We ran PBE on a neutral Al-site vacancy (site 1 of 2) in ordered Ga0.75Al0.25N [Cm] (32-atom simulation cell) and found that its average outward breathing displacement of the defect's nearest neighbours is 0.271 Å and its maximum atomic displacement in the host lattice is 0.294 Å.

When Ru4Co3 [R-3m] is calculated with SevenNet-l3i5 (machine-learned potential), the volume is 12.7 A^3/atom.

When Ti3VSi2C2 [P3m1] is calculated with r2SCAN, the average DOS within approximately ±0.4 eV of the Fermi level is 0.455 states/eV per atom.

We ran Stillinger-Weber (force field) on Zn5SSe2Te2 [R3m] (remark: without LO-TO splitting) and found that its highest optical phonon frequency at Γ is 417 1/cm.

When the (110) surface of zinc-blende GaP [F-43m] (9.6 Å film) is calculated with LDA, the electron affinity is 4.59 eV. In experiments on it, the electron affinity is 3.74 eV ((110) face, photoemission ionisation energy less the band gap).

We ran PBEsol on MgCdHf2Re4Fe4 [P1] and found that its volume is 14.9 A^3/atom.

We ran PBEsol on an isolated sheet of gallium(II) sulfide and found that its electron affinity is 3.80 eV.

When an As substitutional on S (3-fold site) in antimony trisulfide [R-3m] (on 1 of 21 sublattice sites) is calculated with PET-MAD-S 1.6 (machine-learned potential) (remark: doubtful: it includes the strain energy of another functional's geometry), the ΔE_sub is 0.71 eV.

We ran r²SCAN+D4 on In2GaSb3 [P3m1] and found that its average DOS within approximately ±0.4 eV of the Fermi level is 0.055 states/eV per atom.

When a (010)-oriented ordered In0.5Al0.5N surface [Pna21] (13.3 Å thick film) is calculated with PBEsol, the electron affinity is 4.31 eV.

We ran PBE on a sheet of HfZrSeS3 and found that its mean distance to the closest neighbouring atom is 2.580 Å, its thickness d from the bottommost to the topmost atom is 3.279 Å, its lattice parameter a is 7.388 Å, its unit cell dimension b is 12.79 Å, its average nearest-neighbor distance around Se (CN = 3) is 2.690 Å and its average nearest-neighbor distance around S (CN = 3) is 2.566 Å.

We ran PBE on a (100)-oriented slab of iridium oxide (with a thickness of about 11 Å) and found that its average DOS within approximately ±0.2 eV of the Fermi level is 0.799 states/eV per atom.